formula  symmetry  case  functional  remark  result  measured
NaCaLuH6  P-6, #174  biaxially strained by -1.5% in the (0001) plane  r²SCAN  -  lowest zone-center optical phonon frequency (negative if imaginary) 49.33 cm⁻¹; average ε∞ 4.242; direction-averaged n(0) 2.060; extraordinary minus ordinary refractive index 0.038  -
MgCd4S3Te2  R3m, #160  -  HSE  -  cell volume per atom 28.8 Å³/atom  -
NaLaTe2  R-3m, #166  -  HSE  -  elastic stiffness constant C13 16.51 GPa; elastic stiffness constant C33 36.49 GPa; elastic stiffness constant C44 14.21 GPa; Poisson's ratio from the Hill-averaged bulk and shear moduli 0.256; polycrystalline longitudinal sound velocity 3.145 km s⁻¹; transverse wave speed cT in a polycrystalline solid 1.801 km s⁻¹  -
ScAlCO  P6_3mc, #186  +1.6% strain along [1-100], no Poisson relaxation  HSE  -  calculated smallest direct gap 3.385 eV  -
MgAgF3  R-3, #148  -  HSE  -  calculated bandgap energy 3.89 eV  -
AlGaSb2  R3m, #160  superlattice, 1/1 stacking  r²SCAN  -  average lattice thermal conductivity at 300 K 39.89 W/mK; lattice thermal conductivity κ⊥ (normal to c) at 300 K 40.20 W/mK; lattice thermal conductivity parallel to c (300 K) 39.28 W/mK; average κL at 300 K (isotopically pure) 40.77 W/mK  -
Al2AsSb  P-4m2, #115  -  HSE  -  bulk modulus K 65 GPa  -
SnSi4C  Imm2, #44  external pressure of 8 GPa  GGA-PBEsol  -  lowest zone-center optical phonon frequency (negative if imaginary) 71.03 cm⁻¹  -
cubic GaSb  -  -  SCAN0  -  calculated smallest direct gap 1.414 eV  band gap = 0.7 eV (zincblende, 300 K)
ZrMo2N3  P-6m2, #187  -  PET-OMAD-S (machine-learned potential)  -  formation energy per atom -0.87 eV atom⁻¹  -
Cu2Lu2STe3  C2, #5  -  r²SCAN  -  formation energy per atom -1.04 eV atom⁻¹  -
LaSi2TaO8  I-4m2, #119  -  GGA-PBEsol  doubtful  average lattice thermal conductivity at 300 K 4.209 W/mK; lattice thermal conductivity κ⊥ (normal to c) at 300 K 4.065 W/mK; lattice thermal conductivity parallel to c (300 K) 4.496 W/mK; average κL at 300 K (isotopically pure) 4.213 W/mK  -
Ca3AgGa2  P4/mmm  -  r²SCAN  -  DOS near EF (about ±0.2 eV) 0.455 states/eV per atom; Drude ħω_p (rms average over x, y and z) 5.709 eV; Drude plasma frequency for light polarized in the basal plane 5.958 eV; Drude ħω_p (c-axis component) 5.174 eV; direction-averaged ρλ 12.88 10⁻¹⁶ Ω m²; in-plane ρ0 × λ (⊥ c) 11.56 10⁻¹⁶ Ω m²  -
Ba2AlNbO6  P4/mmm, #123  -  OFR2  doubtful: it includes the strain energy of another functional's geometry  formation energy per atom -3.04 eV atom⁻¹  -
HgGaAlTeSe3  P1  -  vdW-DF-cx  doubtful: it includes the strain energy of another functional's geometry  formation energy referenced to the I-4 phases of HgGaAlTe4 and HgGaAlSe4 7.561 meV/atom  -
B2 NiAl  -  shear strain of +6.75% between the [001] and [110] directions  HSE  -  DOS near EF (about ±0.2 eV) 0.298 states/eV per atom; average electron speed at the Fermi level 9.780 10⁵ m/s; E_strained − E_unstrained 20.62 meV/atom; shear component of the stress tensor 8.260 GPa  -
AlB2P2As  I-4m2  -1.5% biaxial strain in the (100) plane  revM11  -  calculated smallest direct gap 6.002 eV  -
MoZn2  R-3m, #166  -  GGA-PBEsol  -  in-plane ρ0 × λ (⊥ c) 7.993 10⁻¹⁶ Ω m²; product of resistivity and electron mean free path along the c direction 16.38 10⁻¹⁶ Ω m²  -
tetragonal double perovskite Sr2GaSbO6  -  -  r²SCAN  -  cell length a 5.535 Å; unit-cell edge length c 7.961 Å; D_calc 6.300 g/cm³; average nearest-neighbor distance 2.103 Å; mean nearest-neighbour (NN) distance of strontium for a coordination number of 12 2.788 Å  a = 7.88 Å (tetragonal), density = 6.22 g/cm³ (tetragonal)
CsB2NbO6  R-3m, #166  -  r2SCAN+D3(BJ)-ATM  without LO-TO splitting  highest phonon wavenumber at q = 0 (without LO–TO splitting) 1219 cm⁻¹  -
Ta4Al3  P6/mmm, #191  -  r²SCAN  -  electrical resistivity at 300 K 52.8 micro-ohm cm  -
C38-type MnAlGe  -  +1% uniaxial deformation along [001]  vdW-DF-cx  -  DOS near EF (about ±0.2 eV) 0.444 states/eV per atom; spin polarization P close to the Fermi level 3.01 %; largest local spin magnetic moment μ_spin 2.197 Bohr magnetons  unstrained MnAlGe (Cu2Sb type, P4/nmm): ordered moment = 1.7 μB (for Mn, M(I) site)
YCoSi  P4/nmm, #129  -  revTPSS  doubtful: it includes the strain energy of another functional's geometry  formation energy per atom -0.81 eV atom⁻¹  -
CsCdClBr2  P2_1/m, #11  -  r2SCAN+D3(BJ)-ATM  doubtful  hole eff. mass (directional harmonic avg.) 5.240 mₑ  -
Hf2TiS2Se4  P3m1, #156  -4.5% biaxial strain in (0001), no Poisson relaxation  r2SCAN+D3(BJ)  -  DOS near EF (about ±0.2 eV) 0.153 states/eV per atom; E_strained − E_unstrained 49.55 meV/atom; mean biaxial stress (tension positive) -8.289 GPa  -
SC16 GaAs  Pa-3, #205  biaxially strained by +2.25% in the (111) plane  GGA-PBEsol  -  cell volume per atom 21.4 Å³/atom  unstrained GaAs (F-43m): volume = 22.59 Å³/atom (diffraction)
Ga6P3AsSb2  P3m1, #156  -  r²SCAN  without LO-TO splitting  highest phonon wavenumber at q = 0 (without LO–TO splitting) 366 cm⁻¹  -
K4SSe  P4/mmm, #123  -  GW (G0W0@PBEsol)  -  calculated bandgap energy 3.70 eV  -
Cs2ZrCl6  P-3m1, #164  +1% uniaxial deformation along [1-100]  HSE  -  cell volume per atom 33.1 Å³/atom  unstrained Cs2ZrCl6 (Fm-3m): volume = 31.31 Å³/atom (diffraction)
AgAu4Sn  F-43m  -  DFT-LDA  -  cell volume per atom 18.8 Å³/atom  -
Ti2InB2  Cmmm  -  r²SCAN  -  electrical resistivity at 300 K 22.6 micro-ohm cm  -
LiNbO3-type ZnTiO3  R3c, #161  -  GGA-PBEsol  -  energy relative to the R-3 phase 27.07 meV/atom  -